DFT results

AlV2O4 in I-4m2 / DFT-HSE06 / average volume per atom 10 Å³/atom [experimental value: AlV2O4 (Fd-3m): volume = 9.82 Å³/atom (diffraction)]
Bi2GeSe5 in Cmc2_1 / r²SCAN+rVV10 / enthalpy of formation -0.2 eV atom⁻¹
AgCoF5 in C2/c / r²SCAN+U / maximum local magnetic moment 3.05 Bohr magnetons / net magnetization 0.00 T / energy by which FM order is favored over the best competing order -27 meV per magnetic atom
Rb2CuVO4 in Pnma / DFT-r2SCAN / enthalpy of formation -2.1 eV atom⁻¹
Ti2Mo in I4/mmm / DFT-r2SCAN / calculated band-gap energy 0.0 eV
Bi2Sb2TeSe5 in Pm / r²SCAN+rVV10 / average volume per atom 29 Å³/atom
Co3Ni in Pmmn / DFT-r2SCAN / average volume per atom 11 Å³/atom
Re4IrC in Pmm2 / DFT-r2SCAN / mass density 20.21 g/cm³ / energy relative to the most stable decomposition products 61 meV/atom / atomization energy per atom 7.60 eV atom⁻¹ / D(EF) 0.53 per eV per atom
BaCuO2 in Cmcm / DFT-HSE06 / average volume per atom 18 Å³/atom
Be2CON2 in Pmc2_1, element: N, hole: whole / r²SCAN, with a whole hole / first-inflection energy of the nitrogen K absorption edge with a full 1s core hole 399.4 eV / energy of the first absorption maximum at the nitrogen K edge in the full-core-hole (FCH) approximation 405.5 eV / absorption cross-section at the first N K-edge peak with a full core hole 1.924 Mb / N K-edge XANES main peak position with a full core hole 405.5 eV
YBi2OsO7 in Amm2 / DFT-r2SCAN / maximum local magnetic moment 1.09 Bohr magnetons / net magnetization 0.00 T / energy by which FM order is favored over the best competing order -194 meV per magnetic atom
ZrSbAs in Pnma / r²SCAN+rVV10 / calculated band-gap energy 0.0 eV
CoInSn2 in C2/m / DFT-r2SCAN / average volume per atom 21 Å³/atom
HfTi8PbSi2C6 in P3m1 / DFT-r2SCAN / enthalpy of formation -0.9 eV atom⁻¹
CrCoIrPdPtZn3 in P4mm / DFT-r2SCAN / mass density 12.29 g/cm³ / energy relative to the most stable decomposition products 45 meV/atom / atomization energy per atom 4.05 eV atom⁻¹ / D(EF) 0.46 per eV per atom
Ca2CoFe2N3 in C2/c / DFT-r2SCAN / net spin moment 0.0 μB per atom
V5Mn2Zn3 in Pm / DFT-r2SCAN / net spin moment 0.0 μB per atom
W3MnCo4B4 in Pm / DFT-r2SCAN / rigidity modulus 190 GPa / elastic modulus (E) 471 GPa
Ca3Ag4Au3 in Pnma / DFT-r2SCAN / enthalpy of formation -0.5 eV atom⁻¹
NiSn2O5 in Cmcm / r²SCAN+U+rVV10 / net spin moment 0.0 μB per atom
ZrSe4 in P-3m1 / r²SCAN+rVV10 / mass density 4.91 g/cm³ / energy relative to the most stable decomposition products 303 meV/atom / atomization energy per atom 4.05 eV atom⁻¹ / D(EF) 0.45 per eV per atom
RuIrO3 in P-1 / DFT-r2SCAN / maximum local magnetic moment 0.72 Bohr magnetons / net magnetization 0.00 T / modulus of the electron spin polarization P(EF) 0.00 % / energy by which FM order is favored over the best competing order -27 meV per magnetic atom
Ba2VWO6 in Fm-3m / DFT-HSE06 / maximum local magnetic moment 2.10 Bohr magnetons / net magnetization 0.00 T / energy by which FM order is favored over the best competing order -64.5 meV per magnetic atom
ZrNb2Fe4Ni in R3m, (0001) surface plane / DFT-r2SCAN / surface formation energy 2.5 J/m2
PdCrSe3 in P3 / r²SCAN+rVV10 / enthalpy of formation -0.6 eV atom⁻¹
MnFe6In3GaTiO18 in P312 / r²SCAN+U / E(trial's own order) − E(lowest order found, collinear or not) 12.3 meV per magnetic atom / energy lowering due to spin noncollinearity with the structure frozen 14.7 meV per magnetic atom / noncollinear stabilization energy relative to the most stable collinear configuration 12.3 meV per magnetic atom / energy gain of noncoplanar order over the lowest coplanar or collinear state 0.0 meV per magnetic atom / EFM − E_min (minimum over collinear and non-collinear orders) 208 meV per magnetic atom
CaLa3Mg5 in P4/nmm / DFT-r2SCAN / average volume per atom 30 Å³/atom
Ag2CoGe2Te5 in Pca21 / r²SCAN+rVV10 / enthalpy of formation -0.1 eV atom⁻¹
bismuth disulfide in Cmc2_1 / r²SCAN+rVV10 / K0 39 GPa [experimental value: BiS2 (monoclinic high-pressure phase, C2/m): bulk modulus = 35.5 GPa (powder XRD in diamond anvil cell)]
CdIn2SnAs4 in I-42m / G0W0 from HSE06 with spin-orbit coupling / E_inv (G0W0, negative for inverted bands) 0.29 eV / class margin from G₀W₀ quasiparticle energies 0.29 eV / persistent inversion energy in the single-shot GW approximation 0.29 eV
zinc-blende GeSi in F-43m / DFT-r2SCAN / net spin moment 0.0 μB per atom
TaPd2Se4 in Pmc2_1 / r²SCAN+rVV10 / average volume per atom 21 Å³/atom